Simulation summary

We ran GGA-PBE on Al2NP in P3m1 (+1.2% biaxial strain in the (0001) plane) (remark: without LO-TO splitting) and found that its highest zone-center phonon is 621 cm⁻¹.
When galena (PbS) in Fm-3m (-1.5% uniaxial strain along [001]) is calculated with PET-OMat-S (machine-learned potential), the volume is 27 Å³ per atom. Experimentally, unstrained PbS (Fm-3m) has a volume of 25.91 Å³/atom (150 K, diffraction).
When L12 Pd3Fe in Pm-3m is calculated with GGA-PBEsol, the volume is 14 Å³ per atom.
When ScNbO4 in P-4m2 is calculated with GW (G0W0@PBE), the calculated band gap is 2.9 eV. Experiment gives ScNbO4 (monoclinic wolframite-type, P2/c) a band gap of 4.8 eV (powder, UV-vis diffuse reflectance).